First-principles data

triclinic La5Re3NiO16 (P-1) / PBE+U / largest spin moment on one atom: 1.770 μB
orthorhombic FeSO4 (Pnma), +3% uniaxial deformation along [001], cell otherwise fixed / DFT-PBEsol / largest spin moment on one atom: 3.599 μB / energy relative to the unstrained cell: 3.013 meV/atom / uniaxial stress, positive in tension: 3.287 GPa; vs measured: unstrained FeSO4 (orthorhombic, Cmcm): ordered moment = 4.1 μB (for Fe, 4.2 K)
CsNiCl3 (P63/mmc) / PBEsol+U / largest spin moment on one atom: 1.698 μB; vs measured: ordered moment = 0.9 μB (for Ni, neutron diffraction)
orthorhombic MgCrPBr (Pmm2), [010]–[001] shear strain: +4.5% / hybrid DFT (HSE06) / largest spin moment on one atom: 3.850 μB
orthorhombic V2GeO4F2 (Pnma), under biaxial strain of -2% in the (100) plane / DFT-PBEsol / largest spin moment on one atom: 1.451 μB / energy relative to the unstrained cell: 4.411 meV/atom / mean in-plane stress, positive in tension: -3.315 GPa
CrGaO3 (R32) / PBE+U / largest spin moment on one atom: 2.716 μB
trigonal GdYO3 (P3m1), lattice parameters set to LaYO3 values / hybrid DFT (HSE06) / largest spin moment on one atom: 6.850 μB
monoclinic Ag2CoSnO4 (C2/m), ↑↓↑↓ spin stacking of (010) planes / PW91+U / largest spin moment on one atom: 2.725 μB
trigonal AlVC2 (P3m1), uniaxially strained by +2% along [0001] / DFT-PBEsol / largest spin moment on one atom: 0.160 μB / energy relative to the unstrained cell: 3.019 meV/atom / uniaxial stress, positive in tension: 4.614 GPa
cubic MnHfF6 (Fm-3m) / DFT (LDA) / largest spin moment on one atom: 4.619 μB
orthorhombic Li2ScFeF7 (Imma) / DFT (r2SCAN) / largest spin moment on one atom: 3.690 μB
orthorhombic FeZr2O5 (Cmcm) / DFT (r2SCAN) / largest spin moment on one atom: 3.650 μB
monoclinic FeMgO2 (C2/m) / DFT-PBEsol (remark: not the ground state) / largest spin moment on one atom: 3.486 μB
CrGeTe3, sheet / DFT-PBEsol / largest spin moment on one atom: 2.992 μB
trigonal Ba3SrRu2O9 (P-3m1) / DFT-PBE (remark: doubtful) / largest spin moment on one atom: 0.294 μB
triclinic LiCrMo2O8 (P-1) / DFT (r2SCAN) / largest spin moment on one atom: 2.830 μB; vs measured: ordered moment = 2.3 μB (for Cr, low-temperature neutron diffraction)
hexagonal RbK2Ni3F9 (P63/mmc) / DFT (r2SCAN) / largest spin moment on one atom: 1.740 μB
rhombohedral BiFeO3 (R3c) / PW91 / largest spin moment on one atom: 3.691 μB; vs measured: ordered moment = 3.7 μB (perovskite, for Fe, neutron diffraction)
CoBr2, 2D slab / DFT (LDA) / largest spin moment on one atom: 2.274 μB
CdCl2-type NiCl2, +2% biaxial strain parallel to (0001), zero out-of-plane strain / rev-vdW-DF2 / largest spin moment on one atom: 1.430 μB / energy relative to the unstrained cell: 4.909 meV/atom / mean in-plane stress, positive in tension: 2.359 GPa; vs measured: unstrained NiCl2 (CdCl2 type, R-3m): ordered moment = 2.11 μB (for Ni)
trigonal MoWSb2 (P-3m1) / DFT (r2SCAN) / largest spin moment on one atom: 1.324 μB
monoclinic MnC2O6 (P21/c), ferromagnetic configuration / PBE+D3(BJ) / largest spin moment on one atom: 2.894 μB
NaNi2P2O8 (P21/c) / PBE+U / largest spin moment on one atom: 1.760 μB
trigonal WV3S4Te4 (P3m1) / hybrid DFT (HSE06) / largest spin moment on one atom: 1.502 μB